DFT results

r2SCAN meta-GGA run on AlGa2Sb3 in Imm2 (remark: without LO-TO splitting) finished: highest Γ-point phonon frequency = 318 cm-1
SevenNet-l3i5 (machine-learned potential) run on Ta2AlLuO8 in P2 (remark: without LO-TO splitting) finished: highest Γ-point phonon frequency = 802 cm-1
PET-OMAD-S (machine-learned potential) run on WO3 in Pm-3m (remark: without LO-TO splitting) finished: highest Γ-point phonon frequency = 581 cm-1
DFT (PBE) run on CuIr in P-6m2, +1.5% (0001) biaxial strain (remark: without LO-TO splitting) finished: highest Γ-point phonon frequency = 247 cm-1
PET-OMat-S (machine-learned potential) run on WZrSi4 in Amm2 (remark: without LO-TO splitting) finished: highest Γ-point phonon frequency = 405 cm-1
EAM (force field) run on CuMo3 in R-3m (remark: doubtful: it relaxed to a cell whose proportions differ from the given one's by over 8%; without LO-TO splitting) finished: highest Γ-point phonon frequency = 205 cm-1
Vashishta (force field) run on wurtzite InP in P63mc, +2% equibiaxial strain in (0001), other strain components zero (remark: without LO-TO splitting) finished: highest Γ-point phonon frequency = 338 cm-1; vs expt.: InP (F-43m): highest zone-centre phonon 304 cm⁻¹ (at room temperature, by Raman scattering, on a single crystal)
optB88-vdW run on HfSSe in P3m1 (remark: without LO-TO splitting) finished: highest Γ-point phonon frequency = 293 cm-1